{"formula": "MoLa₂N₂O₂", "sg": "#187", "case": "at p = 3 GPa", "xc": "WC", "DOS within ~0.2 eV of EF [states/eV per atom]": 0.289, "largest on-site spin moment [Bohr magnetons]": 0.757}
{"formula": "PdFeSi₄", "sg": "#166", "case": "-0.75% (0001) biaxial strain", "xc": "r²SCAN+rVV10", "DOS within ~0.2 eV of EF [states/eV per atom]": 0.288}
{"formula": "BaNCSCl", "sg": "P21/m", "xc": "PBE", "calculated Eg (direct) [eV]": 4.222}
{"formula": "PbCu₂SiSe₄", "sg": "#82", "xc": "PET-OMat-S+D3(BJ) (machine-learned potential)", "formation energy [eV atom⁻¹]": -0.19}
{"formula": "Re2S2SeTe", "case": "sheet", "xc": "PBE", "formation energy [eV atom⁻¹]": -0.16}
{"formula": "wurtzite indium mononitride", "case": "+0.5% (0001) biaxial strain", "xc": "PBEsol", "remark": "without LO-TO splitting", "highest phonon wavenumber at q = 0 (without LO–TO splitting) [cm-1]": 557, "observed": "InN (F-43m): highest zone-centre phonon = 457 cm⁻¹ (film, Raman scattering)"}
{"formula": "SnSe₂O₆", "sg": "#205", "xc": "LDA", "formation energy [eV atom⁻¹]": -1.15}
{"formula": "AlBiO₃", "sg": "#155", "xc": "PBEsol", "formation energy [eV atom⁻¹]": -1.98}